ordered Ge$_{0.2}$Si$_{0.8}$C (space group P3m1) by DFT-HSE06 → theoretical smallest direct gap 4.012 eV
SnVHfS$_{6}$ (space group P3m1), ferromagnetic (10$\bar{1}$0) planes stacked antiferromagnetically by rev-vdW-DF2 → net magnetic moment 0.00 μB per atom
Sr2GeS3 (space group C2/c) by SevenNet-l3i5 (machine-learned potential) → volume 26.3 Å³ per atom
Cu5Al4 (space group I4/mmm), -1% uniaxial strain along [100] by MACE-MPA-0 (machine-learned potential) → energy relative to the unstrained cell 0.493 meV/atom, uniaxial stress, positive in tension -1.219 GPa
BiCu$_{6}$SbSe$_{8}$ (space group Amm2), biaxial ε$_{∥}$ = +2.4%, (001) plane by DFT-r2SCAN → energy relative to the unstrained cell 3.948 meV/atom, mean in-plane stress, positive in tension 1.138 GPa
CuAg$_{3}$Co$_{3}$Rh (space group P$\bar{4}$m2) by DFT-r2SCAN → density of states within about 0.2 eV of the Fermi level 0.767 states/eV per atom, spin polarisation near the Fermi level -66.22 %, largest spin moment on one atom 2.065 μB
BiAg$_{3}$Rb$_{2}$KSb (space group R3m) by DFT-PBEsol → bulk modulus 19 GPa
Ca2Fe2N3 (space group C2/m) by DFT (LDA) → density of states within about 0.2 eV of the Fermi level 0.599 states/eV per atom
Zr4SiN5 (space group R-3m) by PET-OMAD-S (machine-learned potential) → shear modulus (Hill average) 133.1 GPa, Young's modulus (Hill average) 338.0 GPa, elastic constant C11 385.9 GPa, elastic constant C12 174.5 GPa, elastic constant C13 163.2 GPa, elastic constant C33 433.1 GPa
Yb2AgAuIn4 (space group Amm2), +3% uniaxial strain along [010] by rMS-RPBEl (remark: 4f levels left out) → theoretical band gap 0.00 eV
PtTiS$_{3}$Se (space group Pm) by rev-vdW-DF2 → lowest optical phonon at the zone centre (negative if imaginary) 110.3 cm⁻¹
K2NiF4-type distrontium titanate by DFT-PBEsol → lowest optical phonon at the zone centre (negative if imaginary) 114.1 cm⁻¹, mean electronic relative permittivity 5.053, long-wavelength refractive index (mean over directions) 2.248, birefringence (extraordinary less ordinary index) -0.069 [measured: electronic permittivity 4.5 (powder, infrared reflectivity fit)]
InScY$_{6}$N$_{8}$ (space group P2/m) by PET-OMAD-S (machine-learned potential) → formation energy -1.63 eV per atom
RhLaSi$_{2}$ (space group Cmcm), uniaxial [010] strain of -1% by DFT-r2SCAN → theoretical band gap 0.00 eV [measured: unstrained RhLaSi2 (oC16 (CeNiSi2 type), Cmcm): band gap 0 eV (a metal, no gap)]
AsAl3N3Sb (space group Cm) by DFT-HSE06 → formation energy -0.65 eV per atom
CdNb$_{2}$Ti (space group P4$_{2}$/mmc) by DFT-PBEsol → lowest optical phonon at the zone centre (negative if imaginary) 77.56 cm⁻¹
Cu3IrAl8 (space group Pm-3m) by DFT-PBEsol → density of states within about 0.4 eV of the Fermi level 0.393 states/eV per atom
La4ZnAg2Ga (space group R3m), R3m order with 25% unlike pairs by DFT-r2SCAN → volume 27.2 Å³ per atom
AlIn$_{4}$AsSb$_{4}$ (space group R3m), biaxial ε$_{∥}$ = -0.5%, (0001) plane by DFT-PBEsol → volume 32.0 Å³ per atom
strontium monoxide (space group Pm$\bar{3}$m), at 20 GPa by DFT-HSE06 → theoretical band gap 4.24 eV [measured: SrO (rock-salt, Fm-3m) at ambient pressure: band gap 5.9 eV]
ordered Li$_{3}$As$_{0.5}$Sb$_{0.5}$ (space group P$\bar{6}$m2) by DFT-PBEsol → lowest optical phonon at the zone centre (negative if imaginary) 67.86 cm⁻¹
SNF (space group P$\bar{4}$2$_{1}$c), at 2 GPa by rev-vdW-DF2 → onset of strong absorption (10 per μm) 4.016 eV, reflectance at 589 nm 13.35 %, refractive index at 589 nm 2.151, extinction coefficient at 589 nm 0.000, refractive index at 193 nm 1.911, extinction coefficient at 193 nm 0.569
tetraindium triselenide (space group Pnnm) by DFT-PBEsol → volume 27.0 Å³ per atom
TiLi$_{2}$Ag$_{2}$S$_{4}$ (space group I$\bar{4}$2m), uniaxial [001] strain of +1% by DFT-HSE06 → volume 21.4 Å³ per atom